Calculated properties

| Crystal | Space group | Case | Method | Remark | Result | experiment |
|---|---|---|---|---|---|---|
| A-site-ordered perovskite YCu3Mn4O12 | Im-3 | - | r²SCAN | - | bulk modulus 231 GPa | - |
| Hf-Sn compound HfSn2 | P6_222, no. 180 | - | r2SCAN+rVV10 | - | volume 22.0 Å³/atom | - |
| Ag2CdGeTe3Se | Cm, no. 8 | - | HSE06 with spin-orbit coupling where it matters, averaged at 300 K, over all directions | - | mean hole mass in HSE06 0.36 mₑ | - |
| Ba3AsP2 | P-62m, no. 189 | - | r2SCAN+rVV10 | - | binding energy of a hydrogen-like donor 43.4 meV; orbital radius of a hydrogen-like donor 12.5 Å; static permittivity that screens a point charge 13.3 | - |
| stannite-type Cu2HgGeTe4(112) surface | - | - | r2SCAN+rVV10 | - | surface energy 0.48 J/m2 | - |
| Ca-Rh-Al compound Ca2Rh3Al | R-3m, no. 166 | - | r²SCAN | - | formation energy -0.65 eV/atom | - |
| Gd2AuGe (gadolinium gold germanide) | Amm2, no. 38 | neutral Au vacancy | r²SCAN | - | change of the net moment by a vacancy 0.91 μB | - |
| Zr2Fe3Si (zirconium iron silicide) | P6_3/mmc, no. 194 | (10-10) facet | r²SCAN | - | work function 3.87 eV | - |
| Ca2Ti3O8 (calcium titanium oxide) | C2/m, no. 12 | - | HSE06 (on a learned potential's structures, which DFT didn't relax again where its forces were small, with any size correction from that potential's own relaxations, and in HSE06's lattice) | here with no correction for the supercell's size | migration barrier for interstitial Cu along the easiest path, by HSE06 0.577 eV | - |
| Na2ZnSe2 (sodium zinc selenide) | Ibam, no. 72 | - | G0W0 with spin-orbit coupling | - | calculated band gap 3.58 eV | band gap = 2.9 eV (powder, diffuse reflectance) |
| MnBO3 | C2/c, no. 15 | - | r²SCAN | - | largest atomic moment 3.27 μB; magnetisation 0.00 T; lead of parallel spins over the best other order -5 meV per magnetic atom | - |
| CaSnN2 (calcium tin nitride) | Pna2_1, no. 33 | - | r2SCAN+rVV10 | - | bulk modulus 98 GPa | - |